crystal, space group, case, experiment, functional, result
MoN2, P-6m2, "+2.25% biaxial strain in the (0001) plane, other dimensions held", -, DFT-LDA, computed smallest direct gap 1.076 eV
Ta2K3SbO9, P-3m1, -, -, hybrid DFT (HSE06), computed smallest direct gap 4.748 eV
ZrLa2MgO6, R-3, -, -, B3LYP, computed smallest direct gap 6.406 eV
GaInS3, P2_1/m, keeping the InGaSe3 lattice, unstrained GaInS3 (P61): band gap 2.73 eV (imaging spectroscopic ellipsometry), HSE06+D3(BJ), computed smallest direct gap 1.826 eV
Al2GaInN4, C2/m, -, -, hybrid DFT (HSE06), computed smallest direct gap 3.472 eV
Cd2MgS3, P-3m1, "(0001) in-plane biaxial strain of +4.5%, no out-of-plane cell relaxation", -, DFT-LDA, computed smallest direct gap 1.219 eV
wurtzite BeO, -, ε_biax = +0.75% in the (11-20) plane, "unstrained BeO (P63mc): band gap 10.59 eV (ground-state structure, not zinc-blende; at Γ)", TASK, computed smallest direct gap 9.789 eV
NbAlBa2O6, Fm-3m, -, -, hybrid DFT (HSE06), computed smallest direct gap 4.499 eV
Al4P3Sb, I-42m, on the lattice of Ga4P3Sb, -, hybrid DFT (HSE06), computed smallest direct gap 1.815 eV
ZnAg2SiTe4, I-42m, -, -, hybrid DFT (HSE06), computed smallest direct gap 0.966 eV
MgTl2SiS4, I-42m, -, -, hybrid DFT (HSE06), computed smallest direct gap 1.584 eV
Cs2P2SO5, Imm2, -, -, hybrid DFT (HSE06), computed smallest direct gap 5.573 eV
Zn3MgSe4, R3m, -, -, hybrid DFT (HSE06), computed smallest direct gap 2.500 eV
thortveitite-type In2Si2O7, -, uniaxial strain ε = -0.8% along [010], -, r²SCANh, computed smallest direct gap 4.589 eV
Zr2CN4, P-3m1, -, -, r²SCANh+SOC, computed smallest direct gap 3.303 eV
Ca4O3F2, C2/m, -, -, hybrid DFT (HSE06), computed smallest direct gap 5.645 eV
HgMgSe2, P3m1, -, -, TASK, computed smallest direct gap 1.010 eV
Ga2InP2Sb, Cm, -, -, hybrid DFT (HSE06), computed smallest direct gap 1.179 eV; hole mass (harmonic mean over directions) 0.161 m_e
Bi2SrBaS5, Cm, -, -, DD-r²SCANH, computed smallest direct gap 2.254 eV
Bi2CaO6, P-31m, keeping the SrBi2O6 lattice, -, DFT-LDA, computed smallest direct gap 1.304 eV
LaSbO4, C2/c, -, -, hybrid DFT (HSE06), computed smallest direct gap 4.160 eV
CO2, Pnma, at 1 GPa, -, HSE06+D3, computed smallest direct gap 8.544 eV
1T-HfS2, P-3m1, at 8 GPa, -, evGW0@PBEsol, computed smallest direct gap 2.398 eV
PbZr2HfO8, I-42m, at 2.5 GPa, -, r²SCANh, computed smallest direct gap 3.506 eV